revTPSS run on Al₂O₃ (space group R3m), (0001) in-plane biaxial strain of -0.75% finished: volume = 9 Å³/atom; vs experimental value: unstrained Al2O3 (R-3c): volume 8.47 Å³/atom (diffraction)
MACE-MPA-0 (machine-learned potential) run on LaCuOS (space group P4/nmm) finished: volume = 17 Å³/atom; vs experimental value: volume 17.00 Å³/atom (diffraction)
GGA-PBE run on AuCu3-type LaTl₃ finished: volume = 29 Å³/atom
MACE-MPA-0+D3(BJ) (machine-learned potential) run on Ga₂AlSb₃ (space group P3m1) finished: volume = 29 Å³/atom
r²SCAN run on In₄NP₂Sb (space group P4̄m2) finished: volume = 25 Å³/atom
GGA-PBEsol run on ordered SnSi₁.₅Ge₁.₅C (space group R3m) finished: volume = 19 Å³/atom
GGA-PBE run on HfWO5 (space group Pc) finished: volume = 14 Å³/atom
PET-OMAD-S+D3(BJ) (machine-learned potential) run on Ga₆Te₂Se₃S (space group Cm) finished: volume = 24 Å³/atom